Calculated properties

hexagonal xenon (#194), P = 4 GPa | HSE06+BSE | refractive index at λ = 589 nm from the Bethe–Salpeter equation 1.876 [experiment: Xe (solid, Fm-3m) at ambient pressure: refractive index 1.443 (at 546.1 nm, solid at the triple point)]
Mg2Ti3O8 (C2/m) | DFT (PBEsol) | ΘD (elastic) 543.5 K
GaAl2P3 (Cc), -2% uniaxial strain along [100] | EV93 | hole effective mass (harmonic mean over directions) 0.362 m0
tetragonal CaCo2Pb2 (#139) | r2SCAN meta-GGA | density ρ 8.988 g/cm^3 | mean nearest-neighbour distance 2.705 Å | lattice constant a 4.248 Å | unit-cell parameter c 11.72 Å | average Pb-site bond length (4 nearest neighbors) 2.537 Å
Ga2Al4N3As3 (Cm) | DFT (PBEsol) | formation energy per atom -0.46 eV atom⁻¹
HfBi2 (Pnma) | DFT (PBEsol) | mean atomic volume 25.8 Å^3/atom
monoclinic Al7P6Sb (#8), P = 1 GPa | DFT (PBEsol) (remark: doubtful) | effective mass of electrons 0.32 m0
rhombohedral CaCoPt2Ga4 (#166) | r2SCAN meta-GGA | calculated energy gap 0.00 eV
Lu8AsP3Sb4 (I4/mmm), on the lattice of Sc8AsP3Sb4 | BEEF-vdW | DOS near EF (about ±0.4 eV) 0.130 states/eV per atom
WPt5 (P-62m) | r2SCAN-L | mean atomic volume 15.6 Å^3/atom
orthorhombic AuCuSe (#63) | DFT (PBEsol) | calculated energy gap 0.00 eV
monoclinic Zr2TiMoN4 (#10) | PET-MAD-S 1.6 (machine-learned potential) | lowest q = 0 optical phonon frequency ν_opt (minus sign if imaginary) -187.4 cm^-1
fcc cobalt, ↑↑↓↓ | TM | DOS near EF (about ±0.4 eV) 2.324 states/eV per atom | largest atomic spin magnetic moment 0.000 μB | energy relative to the state initialized with parallel spins 252.5 meV per Co atom [experiment: Co (cubic close-packed (fcc), nanocrystalline, Fm-3m): ordered moment 1.8 μB (film, 21.6 nm, for Co, 300 K, SQUID magnetometry)]
Lu2Pt5Si2 (P4/mmm) | HSE06 hybrid DFT | formation energy per atom -1.25 eV atom⁻¹
trigonal MoReS3Se (#156), P = 6 GPa | DFT-LDA | DOS near EF (about ±0.2 eV) 0.558 states/eV per atom | largest atomic spin magnetic moment 0.000 μB
Ba3Zn2Sn2Pb2 (Cm) | HSE06 hybrid DFT | formation energy per atom -0.57 eV atom⁻¹
β-TaNO, P = 10 GPa | SevenNet-0 (machine-learned potential) | mean atomic volume 10.5 Å^3/atom [experiment: TaNO (P21/c) at ambient pressure: volume 10.76 Å³/atom (diffraction)]
WAs (Cmcm), +1.5% biaxial strain in the (001) plane | HSE06 hybrid DFT | mean atomic volume 15.9 Å^3/atom
cubic MgPt2Ga (#225) | MS1 | DOS near EF (about ±0.2 eV) 0.439 states/eV per atom | average vF 7.727 10⁵ m/s
cubic krypton (#229) | HSE06+BSE | binding energy of the lowest zero-momentum exciton 2.053 eV | energy of the first bright exciton 6.589 eV | refractive index at λ = 589 nm from the Bethe–Salpeter equation 1.477 [experiment: Kr (solid, Fm-3m): exciton binding energy 1.53 eV (depends on the exciton model applied), refractive index 1.346 (at 546.1 nm, solid at the triple point)]
tetragonal Pd4Cu3Ge (#139) | DFT (PBEsol) | mean atomic volume 13.3 Å^3/atom
rhombohedral Bi2Te3 (R-3m) | r2SCAN+D3(BJ) | mean atomic volume 35.0 Å^3/atom [experiment: volume 33.87 Å³/atom (diffraction)]
Na2TaBr6 (Fm-3m) | DFT-LDA | DOS near EF (about ±0.2 eV) 0.829 states/eV per atom
anti-rutile dititanium nitride, under biaxial strain of +2.4% in the (100) plane | PET-OMAD-S (machine-learned potential) | E(ε) − E(0) 12.35 meV per atom | ⟨σ∥⟩ (tension positive) 8.865 GPa